Compound; Space group; Case; experiment; Theory; Remark; Result
MgVCrO4; Imma, no. 74; -; -; PBEsol; -; net magnetization 0.14 μ_B/atom
SnCdSSe; Pm, no. 6; -; -; LDA; -; cell volume per atom 22.6 Å^3/atom
YScAlN3; P3m1, no. 156; -; -; PBEsol; without LO-TO splitting; highest optical phonon frequency at Γ 660 cm-1
Ga2BSb3; P3m1, no. 156; at 1.5 GPa; -; PBE; -; cell volume per atom 25.3 Å^3/atom
Ge2PBr; -; sheet, +2.4% uniaxial strain along a shortest lattice vector, other dimensions held; -; LDA; -; m_h* (harmonic average over directions) 0.322 m0
PbSnP2; R3m, no. 160; -; -; PBE+D3(BJ); -; conduction-band effective mass 0.39 m0
MnFe2Co; C2/m, no. 12; -2.4% uniaxial strain along [100]; -; SevenNet-0 (machine-learned potential); doubtful: it relaxed to a cell whose proportions differ from the given one's by over 8%; cell volume per atom 10.8 Å^3/atom
Na12Au2CuAgO8; Amm2, no. 38; -3% biaxial strain in the (001) plane; -; PET-OMat-S (machine-learned potential); -; "elastic strain energy 10.15 meV/atom; mean biaxial stress (tension positive) -3.132 GPa"
BN; F-43m; at 6 GPa; -; revPBE; -; conduction-band effective mass 0.39 m0
ordered In0.8Ga0.2N; Imm2, no. 44; -; -; LDA; -; cell volume per atom 14.4 Å^3/atom
RuCoAl2; P4/mmm; -; -; PBEsol; -; cell volume per atom 12.3 Å^3/atom
ScInN2; R-3m; -; -; MACE-MPA-0+D3(BJ) (machine-learned potential); -; lowest zone-centre optic mode frequency (negative when imaginary) 111.1 cm-1
PtHgIn; P3m1, no. 156; -1.2% biaxial strain in the (0001) plane; -; r2SCAN; -; "electronic DOS in a window of about ±0.2 eV centered on the Fermi energy 0.372 states/eV per atom; elastic strain energy 2.101 meV/atom; mean biaxial stress (tension positive) -1.390 GPa"
Ir2Al9; P2_1/c, no. 14; -3.6% uniaxial strain along [001]; unstrained Ir2Al9 (P21/c): volume 16.23 Å³/atom (diffraction); PET-OMat-S (machine-learned potential); -; cell volume per atom 16.1 Å^3/atom
SrCr2Ga2O7; C2/c; -; -; r2SCAN; -; net magnetization 0.50 μ_B/atom
PCoO3; P4mm, no. 99; at 5 GPa; -; PBE; -; computed energy gap 0.00 eV